Computed values

Q: What does rev-vdW-DF2 give for hexagonal BN (-0.8% [1-100] uniaxial strain)?
A: The total energy per atom referenced to zero strain is 1.574 meV/atom and the uniaxial normal stress (compression negative) is -6.803 GPa.

Q: What does PBE give for thortveitite-type Mn2P2O7 (C2/m) (P = 3 GPa)?
A: The orientationally averaged effective hole mass (harmonic average) is 1.535 m_0 and the highest spin moment of any atom is 4.526 Bohr magnetons.

In experiments on unstrained LiGaO2 (Pna21), the band gap is 5.6 eV (powder, optical band gap).
Task: estimate the HSE06@PBE result for LiGaO2 (P41212) (on the lattice of LiAlO2).
Answer: theoretical smallest direct gap 5.266 eV

Q: What does EAM (force field) give for Co5Ag2Cu (P3m1) (-1.5% (0001) biaxial strain)?
A: The atomic volume is 12.7 Å3/atom.

Task: estimate the PBE result for ZrHfO4 (P-4m2) (-1% biaxial strain in the (001) plane) (remark: without LO-TO splitting).
Answer: highest phonon wavenumber at q = 0 (without LO–TO splitting) 662 cm⁻¹

Task: estimate the MACE-MPA-0 (machine-learned potential) result for NiAs-type BaO (-1% (0001) biaxial strain).
Answer: atomic volume 21.3 Å3/atom

Q: What does GLLB-SC give for Mo4SeTe7 (Pm) (+3% (001) biaxial strain)?
A: The electron band mass is 0.70 m_0.

Q: What does PBEsol give for Hf4TiN5 (R-3m)?
A: The heat of formation is -1.94 eV/atom.

Experiment gives MnPd (Pm-3m) a volume of 15.63 Å³/atom (diffraction).
Q: What does PBEsol give for B2 MnPd (remark: not the ground state)?
A: The atomic volume is 14.5 Å3/atom.

Experimentally, ZnN2H4Te (P21) has a volume of 13.15 Å³/atom (293 K, diffraction).
Q: What does PET-OMAD-S (machine-learned potential) give for ZnN2H4Te (P21)?
A: The atomic volume is 12.8 Å3/atom.

Task: estimate the PBE+D3(BJ) result for Sn2S3Se (P3m1) (-3.6% biaxial strain in the (0001) plane).
Answer: perpendicular strain ε_⊥ along the (0001) normal 2.602 %

Q: What does PBE+U give for RbV3F10 (Pmma)?
A: The heat of formation is -3.20 eV/atom.